Computed values

DFT (r2SCAN) gives La3NiSn7 (Amm2) a mean atomic volume of 26.8 Å³/atom.
DFT (r2SCAN) predicts that indium sulfide (In₂S₃) (C2/m, no. 12) has a mean atomic volume of 23.9 Å³/atom. Experimentally, In2S3 (R-3c) has a volume of 21.83 Å³/atom (diffraction).
DFT (r2SCAN) predicts that LaY₃N₄ (P2/c, no. 13) has a mean atomic volume of 15.7 Å³/atom.
DFT (r2SCAN) gives Y5Ir3 (P63/mcm) a mean atomic volume of 23.4 Å³/atom.
r²SCAN+rVV10 gives Cs₂HgU₂Te₆ (C2/m, no. 12) a mean atomic volume of 43.1 Å³/atom.
DFT (r2SCAN) gives TmTl (Pm-3m) a mean atomic volume of 25.9 Å³/atom. As measured, it has a volume of 28.05 Å³/atom (diffraction).
DFT (r2SCAN) gives CuAgAl (C2/m) a mean atomic volume of 14.5 Å³/atom.
DFT (r2SCAN) gives KTl(BH₄)₂ (R3̄m, no. 166) a mean atomic volume of 12.5 Å³/atom.